Computed values

TaCu [P4/mmm]; PBEsol; elastic constant C13: 152.7 GPa; elastic constant C33: 268.4 GPa; elastic constant C44: 112.7 GPa; Poisson's ratio (Hill average): 0.356; longitudinal speed of sound in a polycrystal: 4.469 km/s; transverse speed of sound in a polycrystal: 2.113 km/s
lithium tantalum niobium oxide Li2TaNbO6 [C2/m]; PW91 (remark: doubtful: it includes the strain energy of another functional's geometry); energy relative to the C2 order: -0.723 meV/atom
Ni3Fe [Fm-3m]; PBE; mean Fermi velocity: 2.457 10⁵ m/s; largest spin moment on one atom: 2.850 μB [experiment: Ni3Fe (Cu3Au type, Pm-3m): ordered moment = 2.99 μB (for Fe, ordered state)]
sodium tantalum niobium oxide Na2TaNbO6 [Fm-3m]; MACE-MPA-0 (machine-learned potential); longitudinal speed of sound in a polycrystal: 7.629 km/s; transverse speed of sound in a polycrystal: 4.286 km/s; elastic Debye temperature: 607.7 K
RuCuAl intermetallic [F-43m], under biaxial strain of -3% in the (111) plane; vdW-DF2; volume: 16.4 Å³ per atom
cadmium zinc telluride CdZnTe2 [P3m1]; PBE+D3(BJ); volume: 31.8 Å³ per atom
Au2CuSn3 intermetallic [R-3c]; PBEsol; volume: 21.2 Å³ per atom
NiP2SiSe6 [C2]; rev-vdW-DF2; density: 4.695 g/cm³; mean distance to the nearest neighbour: 2.313 Å; lattice constant a: 6.260 Å; lattice constant b: 10.90 Å; lattice constant c: 6.776 Å; β of the conventional cell: 107.7 °
NbW4MoC6 [P-6m2], -1% biaxial strain in the (0001) plane; PET-MAD-S 1.6 (machine-learned potential); volume: 10.5 Å³ per atom
cobalt nickel silicide CoNiSi4 [R-3m]; PBE; volume: 13.2 Å³ per atom
cadmium mercury fluoride Cd2HgF6 [P-3m1], under biaxial strain of +3% in the (0001) plane; r2SCAN; calculated band gap: 2.51 eV
MoReS2Se2 [R3m]; optB88-vdW; energy of formation: -0.57 eV per atom
MnFe2Pt3Ni6 [Pmm2]; PBEsol; density of states within about 0.4 eV of the Fermi level: 0.779 states/eV per atom; spin polarisation near the Fermi level: -34.96 %; largest spin moment on one atom: 3.393 μB
β-silicon nitride [P6_3/m]; PBE+D4 (remark: doubtful: it includes the strain energy of another functional's geometry); energy relative to the P31c structure: -3.99 meV/atom
gallium antimonide, free-standing 2D crystal; PBE (remark: doubtful); work function: 4.98 eV
rubidium gold selenide RbAuSe [Cmcm], +3% [001]/[010] shear strain; PBE; calculated smallest direct gap: 1.894 eV
Ge2VSbTe5 [P3m1]; LDA; net moment: 0.23 μB per atom
gallium aluminum nitride GaAlN2 [Pmn2_1]; LDA; volume: 10.6 Å³ per atom
cesium zinc sulfide Cs2ZnS2 [Ibam]; WC; calculated smallest direct gap: 3.030 eV
NiCu4Zn5 [P4/mmm], +0.8% biaxial strain in the (001) plane; PBE; calculated band gap: 0.00 eV
4H-SiC [P63mc], -1.2% biaxial strain in the (0001) plane; GFN1-xTB (tight binding); volume: 11.1 Å³ per atom [experiment: unstrained SiC (R3m): volume = 10.36 Å³/atom (diffraction)]
SrMnP2 [P4/nmm]; PET-OMat-S (machine-learned potential) (remark: not the ground state); volume: 19.0 Å³ per atom
silicon dioxide [P6_222], under biaxial strain of -1% in the (10-10) plane; SCAN; volume: 13.5 Å³ per atom [experiment: unstrained SiO2 (P6222): volume = 13.23 Å³/atom (diffraction)]
gallium aluminum phosphide GaAl2P3 [C222_1]; GFN1-xTB (tight binding); energy relative to the C222 order: -0.969 meV/atom